## orthorhombic La₂SnO₂S₃ [Pnma]
r²SCAN results
volume: 20.8 Å³ per atom

## monoclinic NaNdFeWO₆ [P2₁]
r²SCAN+U results
volume: 12.1 Å³ per atom

## Li2SrTa2O7 [I4/mmm]
r²SCAN results
volume: 11.8 Å³ per atom
measured: volume = 11.83 Å³/atom (diffraction)

## trigonal BaRuIrO₆ [P312]
r²SCAN results
volume: 15.0 Å³ per atom

## BaNd2ZnS5 [I4/mcm]
r²SCAN results
volume: 23.6 Å³ per atom
measured: volume = 23.24 Å³/atom (diffraction)

## trigonal SrPdIrO₆ [P3̄1c]
r²SCAN results
volume: 13.9 Å³ per atom

## orthorhombic Ba₂MoO₄ [Immm]
r²SCAN+U results
volume: 15.8 Å³ per atom

## monoclinic Li₂PtO₃ [C2/m]
r²SCAN results
volume: 9.3 Å³ per atom